First-principles data

According to r²SCAN+rVV10, KCuTe in P2₁/m, #11 (NSP calculation) has a volume per atom of 26.5 Å3/atom. Experimentally, KCuTe (P63/mmc) has a volume of 28.57 Å³/atom (diffraction). At the r²SCAN+U level, TiSn2O6 in P42/mnm shows a volume per atom of 11.6 Å3/atom. At the r²SCAN level, Bi₂ZnO₅ in Pbca, #61 shows a volume per atom of 13.9 Å3/atom. According to r²SCAN, Hf7N in R-3 has a volume per atom of 20.0 Å3/atom. At the r²SCAN level, ScZrSn in P4/nmm shows a volume per atom of 23.8 Å3/atom. According to r²SCAN, Zr₄Cu₃ in I4/mmm, #139 has a volume per atom of 18.2 Å3/atom. According to r²SCAN, NaCaPt₂Ge in Cc, #9 has a volume per atom of 20.4 Å3/atom. At the r²SCAN level, Ti₂NbPd in Fm3̄m, #225 shows a volume per atom of 16.0 Å3/atom. At the r²SCAN level, Ce₂Ni₃Ru₃B₄ in P6/mmm, #191 shows a volume per atom of 12.3 Å3/atom. According to r²SCAN+rVV10, CuHg₂InSe₄ in I4̄2m, #121 has a volume per atom of 26.5 Å3/atom. At the r²SCAN+rVV10 level, ThCl2 in P63/mmc shows a volume per atom of 27.3 Å3/atom. According to r²SCANh, Cu₂CdSiSe₃S in Cm, #8 has a volume per atom of 21.5 Å3/atom.